{"compound": "Y2O3", "space_group": "P-3m1, #164", "system": "on the lattice of La2O3", "method": "WC", "calculated direct gap Eg,dir [eV]": 3.483, "experiment": "unstrained Y2O3 (cubic bixbyite, Ia-3): optical gap = 5.71 eV (powder, diffuse reflectance)"}